C8H6Br2O4 (P21/c): theory against experiment

### Volume
| source | value | notes |
|---|---|---|
| r²SCAN+rVV10 | 11.24 Å³/atom | calculated |
| experiment | 11.89 Å³/atom | 173 K, diffraction |